DFT results

Q: What does r2SCANh give for chalcopyrite BeSiAs2?
A: The static dielectric constant is 10.1.

Q: What does G0W0@HSE06 give for monoclinic Tl2CoMnO6 (P21/c) (start: HSE06)?
A: The band gap by G0W0 from HSE06 is 1.01 eV, the least direct gap within one spin by G0W0 from HSE06 is 1.16 eV, the splitting of the conduction edge between the spins by G0W0 from HSE06 is 0.07 eV and the splitting of the valence edge between the spins by G0W0 from HSE06 is 0.25 eV.

Task: estimate the r2SCAN meta-GGA result for orthorhombic LaYSn2O7 (Imma).
Answer: volume 13.4 Å³/atom

Q: What does r2SCAN meta-GGA give for Po2Te (C2/m)?
A: The formation energy is -0.01 eV/atom.

Task: estimate the r2SCAN meta-GGA result for Ti2MoC2N (P63/mmc).
Answer: phonon-limited resistivity at 300 K along the best direction in r2SCAN 73.51 μΩ cm, ratio of the highest to the lowest resistivity by direction in r2SCAN 1.27, phonon-limited resistivity at 77 K by Ziman's formula in r2SCAN 6.67 μΩ cm, rise of the phonon-limited resistivity with temperature at 300 K in r2SCAN 0.441 % per K, Drude lifetime of the electrons at 300 K in r2SCAN 5.1 fs and plasma energy in r2SCAN 3.34 eV

Q: What does HSEsol give for In2AlSb3 (I-4m2)?
A: The net magnetic moment is 0.00 μB/atom.

Task: estimate the r2SCAN meta-GGA result for a (100)-oriented cubic Ca3BeO surface (Pm-3m).
Answer: surface energy 0.65 J/m2

Q: What does DFT-LDA give for cubic FeBe4Al (F-43m)?
A: The shear modulus is 148 GPa and the Young's modulus is 343 GPa.

Q: What does r2SCAN meta-GGA give for MgCu2 (P63/mmc)?
A: The ratio of the second-greatest to the greatest of the three principal plasma energies is 1, the share of sunlight that a flat surface absorbs is 17 %, the transmittance of daylight through a film 10 nm thick is 36 %, the plasmonic quality −ε1/ε2 at 800 nm is 3.77, the reflectance at 800 nm is 92 % and the contrast of the reflectance between polarisations at 800 nm is 1 points.

Task: estimate the r2SCAN meta-GGA result for dolomite-type SrSn(BO3)2 (R-3).
Answer: formation energy -2.62 eV/atom

Task: estimate the r2SCAN+rVV10 result for monoclinic Na3NbO4 (trisodium niobate) (C2/c).
Answer: volume 11.8 Å³/atom
Experimentally, Na3NbO4 (C2/m) has a volume of 12.25 Å³/atom (300 K, diffraction).

Q: What does r2SCAN+rVV10 give for BaBi2 (Cmcm)?
A: The volume is 36.7 Å³/atom.

Q: What does r2SCAN+rVV10 give for the (12-32) surface of K2Ba6Cd7Sn9Ge30 (R3) (remark: may be polar)?
A: The surface energy is 0.78 J/m2.

Task: estimate the HSE06 hybrid DFT result for orthorhombic AcGaN2 (P212121).
Answer: calculated band gap 3.07 eV

Q: What does r2SCAN+rVV10 give for hexagonal KTa3Te3 (P63/m)?
A: The net magnetic moment is 0.00 μB/atom.

Task: estimate the r2SCAN meta-GGA result for the (331) surface of C15 LaMg2 (Fd-3m).
Answer: surface energy 0.94 J/m2

Task: estimate the GGA-PBEsol result for trigonal Mg2Ni9Ge7 (P-3m1).
Answer: volume 14.0 Å³/atom

Q: What does Boltzmann equation in r2SCAN give for monoclinic Cs2WO2F4 (C2/c) (temperature: 300)?
A: The mean width of the phonons, as a share of their frequency, at 300 K by the Boltzmann equation in r2SCAN is 9.50 %.

Q: What does r2SCAN meta-GGA give for a (10-10)-oriented hexagonal MoSi surface (P-6m2)?
A: The surface energy is 2.38 J/m2.

Task: estimate the Eliashberg theory (on r2SCAN's linear response, with PBEsol's spin-orbit correction) result for cubic TiTa3 (Pm-3n) (spin-orbit: if heavy).
Answer: superconducting temperature by isotropic Eliashberg theory 4.2 K, superconducting temperature by anisotropic Eliashberg theory in r2SCAN, with any correction for spin-orbit coupling 4.6 K, electron-phonon coupling λ 0.76, logarithmic mean energy of the phonons that couple in r2SCAN, with any correction for spin-orbit coupling 11.7 meV, Sommerfeld coefficient γ in r2SCAN, with any correction for spin-orbit coupling 18.90 mJ/(mol K²) and London penetration depth without defects in r2SCAN, with any correction for spin-orbit coupling 86 nm

Q: What does r2SCAN with the gap of HSE06, with independent particles give for triclinic Ca2Bi2TiTa2O12 (P1)?
A: The film's extinction coefficient k at 365 nm is 0.00 and the film's refractive index n at 365 nm is 2.37.

Q: What does r2SCAN meta-GGA give for Zn3Ge2Te5 (R3m)?
A: The calculated Kane energy of the transition across the least direct gap is 3.63 eV.

Q: What does r2SCAN meta-GGA give for cubic Hf3NbN4 (Pm-3m)?
A: The calculated band gap is 0.00 eV.

Q: What does r2SCAN+rVV10 give for the (01-12) surface of Bi4CuSnIr7Se11 (R3)?
A: The surface energy is 1.07 J/m2.